La5TcSn2 (Ibam, orthorhombic) was studied in r2SCAN+rVV10, where its V/N equals 31 Å³ per atom.

Within r2SCANh, wurtzite-derived Zn3WN4 is found to have a V/N of 12 Å³ per atom.

Mn3Nb6O11 (P-3m1, trigonal) was studied in r²SCAN, where its V/N equals 12 Å³ per atom.

Within r²SCAN, Ni2CuSi4 (R-3m, rhombohedral) is found to have a V/N of 13 Å³ per atom.

Within r²SCAN, YGaN2 (Pna21, orthorhombic) is found to have a V/N of 14 Å³ per atom.

Within HSE06, Ca2WO5 (P21/c) is found to have a V/N of 13 Å³ per atom.

Within r²SCAN, SrCu2Se2 (Pnma, orthorhombic) is found to have a V/N of 20 Å³ per atom.

Be2PbSiP4 (I-4, tetragonal) was studied in r2SCAN+rVV10, where its V/N equals 19 Å³ per atom.

Li4Hf2Si3O12 (R-3c, rhombohedral) was studied in r²SCAN, where its V/N equals 12 Å³ per atom.

Within r2SCAN0, Y8InAl7O24 (P-1, triclinic) is found to have a V/N of 10 Å³ per atom.

Cu2MgGeSe2S2 (C2) was studied in r²SCAN, where its V/N equals 21 Å³ per atom.

CsIn5S8 (C2/m, monoclinic) was studied in r2SCAN+rVV10, where its V/N equals 24 Å³ per atom.

SrLa2Se4 (I-42d, tetragonal) was studied in r²SCAN, where its V/N equals 28 Å³ per atom.

Within r2SCAN+U+rVV10, Ti4NbO8 (Cm, monoclinic) is found to have a V/N of 11 Å³ per atom.

AlB2-type WB2 (P6/mmm, hexagonal) was studied in r²SCAN, where its V/N equals 9 Å³ per atom. In experiments on it, the volume is 8.03 Å³/atom (diffraction).

RbMnGaF6 (P312, trigonal) was studied in r²SCAN, where its V/N equals 17 Å³ per atom.

Within r²SCAN, HfTa5C5 (Cm, monoclinic) is found to have a V/N of 12 Å³ per atom.

TlSnPS4 (Pna21, orthorhombic) was studied in HSEsol, where its V/N equals 25 Å³ per atom.

La3SiO2N3 (Fmm2, orthorhombic) was studied in r²SCAN, where its V/N equals 14 Å³ per atom.

Fe6ZnInN2 (C2/m, monoclinic) was studied in r2SCAN+rVV10, where its V/N equals 11 Å³ per atom.

Within r²SCAN, Ba3BiO (Pm-3m, cubic) is found to have a V/N of 32 Å³ per atom.

Within r2SCAN+rVV10, FeSn3Ge8Te12 (P1, triclinic) is found to have a V/N of 28 Å³ per atom.

Within r²SCAN, SrCuTeF (P4/nmm) is found to have a V/N of 21 Å³ per atom.

Zr5Ge3 (P63/mcm, hexagonal) was studied in r²SCAN, where its V/N equals 20 Å³ per atom.